crystal & space group & case & observed & functional & remark & result \\
\hline
Li2MgI4 & P-1, no. 2 & - & - & PET-MAD-S 1.6 (machine-learned potential) & - & S-wave velocity of the polycrystalline material 1.729 km/s; θD from elastic constants 182.7 K \\
Zn2Ge2AsP2Sb & P1, no. 1 & - & - & r²SCAN & doubtful & electron effective mass m* 0.08 m₀ \\
ZrMoSi & I4/mmm & - & - & PBEsol & - & min. optical phonon freq. at Γ (imag. as negative) 140.2 cm⁻¹ \\
MgCN2 & R-3m & - & - & evGW0@r2SCAN & - & calculated electronic band gap 6.69 eV \\
Pd3Ni3GeSi5 & P4mm & -2.4% uniaxial strain along [110] & - & r²SCAN & - & atomic volume 12.9 Å3/atom \\
Gd2MoO2 & I4/mmm & +2% uniaxial strain along [001] & - & r2SCAN-L & - & calculated electronic band gap 0.00 eV \\
cubic SrVO3 & Pm-3m, no. 221 & - & - & HSE06 & - & N(E) within ~0.2 eV of EF 0.243 states/eV per atom \\
IrCu5 & R32, no. 155 & - & - & HSE06 & - & atomic volume 12.4 Å3/atom \\
Ni12AlBi3 & P4/mmm, no. 123 & - & - & PBEsol & - & stiffness matrix element C33 230.8 GPa; stiffness matrix element C44 76.63 GPa; Poisson's ratio from the Hill-averaged bulk and shear moduli 0.330; longitudinal sound velocity vl (polycrystalline) 4.853 km/s; S-wave velocity of the polycrystalline material 2.446 km/s; θD from elastic constants 349.3 K \\
Al7P2Bi3Sb2 & Cm, no. 8 & - & - & r²SCAN & - & atomic volume 27.5 Å3/atom \\
CdZnTiSe4 & I-4, no. 82 & - & - & r²SCAN & - & atomic volume 26.8 Å3/atom \\
Tl5Br4I & C2/m & - & - & HSE06 & doubtful: it includes the strain energy of another functional's geometry & ΔHf -0.94 eV/atom \\
molybdenum disulphide & P-6m2, no. 187 & pressure: 2 GPa & MoS2 (2H, P63/mmc) at ambient pressure: hole mass = 0.8 m_e (in the basal plane, 20 K, ARPES) & GFN1-xTB (tight binding) & doubtful: it relaxed to a cell whose proportions differ from the given one's by over 8% & directionally averaged hole effective mass (harmonic mean) 1.173 m₀ \\
Na6H2ClF3 & Cm, no. 8 & - & - & HSE06 & - & θD from elastic constants 412.4 K \\
CaMg2Hg3O6 & C2/m & - & - & PBEsol & - & cell parameter a 5.744 Å; cell parameter along the b axis 9.961 Å; c 6.331 Å; ρ 7.550 g/cm^3; mean distance to the closest neighbouring atom 2.023 Å; β (conventional cell) 107.3 degrees \\
BaSrCd2Zn2N4 & Amm2, no. 38 & - & - & r²SCAN & - & ρ 5.933 g/cm^3; mean distance to the closest neighbouring atom 2.107 Å; cell parameter a 5.032 Å; cell parameter along the b axis 5.080 Å; c 13.94 Å; mean first-shell distance at the Cd site 2.618 Å \\
He & Im-3m & - & - & HSEsol & - & calculated electronic band gap 20.33 eV \\
Ga6As5Sb & Pm, no. 6 & - & - & CAM-B3LYP & - & calculated electronic band gap 3.18 eV \\
Sr2NiF6 & P-3m1, no. 164 & - & - & PBEsol+U & - & net magnetic moment μ 0.22 μ_B/atom \\
Cs2KYBr6 & Fm-3m, no. 225 & - & - & r2SCAN-L & doubtful & electron effective mass m* 1.51 m₀ \\
Mg2Hg3S4Se & Imm2, no. 44 & - & - & PET-OMAD-S (machine-learned potential) & - & K0 55 GPa \\
Ti2SiGeO8 & I-4m2 & - & - & PBEsol+U & - & directionally averaged hole effective mass (harmonic mean) 1.880 m₀ \\
SnSc6Te10 & R-3m, no. 166 & +3% (0001) biaxial strain & - & r2SCAN+D3(BJ) & - & E_strain 13.93 meV per atom; average of the two in-plane principal stresses (tension taken as positive) 2.371 GPa \\
AlGa & R-3m, no. 166 & - & - & r²SCAN & without LO-TO splitting & highest phonon wavenumber at q = 0 (without LO–TO splitting) 271 cm⁻¹ \\
Ba3Hf2S7 & I4/mmm & - & - & HSE06 & - & electron effective mass m* 0.27 m₀ \\
SrFe2Se6 & P-31m, no. 162 & pressure: 0.5 GPa & - & PBEsol+SOC & doubtful: the cell's symmetry or starting geometry may have kept it from a lower structure & N(E) within ~0.2 eV of EF 0.768 states/eV per atom; highest spin magnetic moment among all atomic sites 0.801 μ_B; largest orbital moment magnitude on any atom 0.057 μ_B \\
Sr2FeCrSe6 & Fm-3m, no. 225 & - & - & AM05 & - & N(E) within ~0.2 eV of EF 0.940 states/eV per atom; spin polarization around the Fermi energy 17.10 %; highest spin magnetic moment among all atomic sites 2.982 μ_B \\
IrPdNi4Ge4Si2 & I4mm, no. 107 & - & - & optB88-vdW & - & N(E) within ~0.4 eV of EF 0.470 states/eV per atom \\
Sn2ZnN & P63/mmc, no. 194 & - & - & LAK & doubtful: it includes the strain energy of another functional's geometry & ΔHf 0.58 eV/atom \\
Sn3GeTe4 & P2/c, no. 13 & uniaxially strained by -1.5% along [001] & - & mBJ & - & median energy of optical excitations 1.629 eV \\
SnSTe & P3m1 & - & - & LAK & doubtful: it includes the strain energy of another functional's geometry & ΔHf -0.15 eV/atom \\
NaLaHf2O6 & P4/mmm, no. 123 & - & - & r²SCAN & - & ρ 7.552 g/cm^3; mean distance to the closest neighbouring atom 2.192 Å; cell parameter a 4.052 Å; c 8.234 Å; average Hf-site bond length (6 nearest neighbors) 2.050 Å \\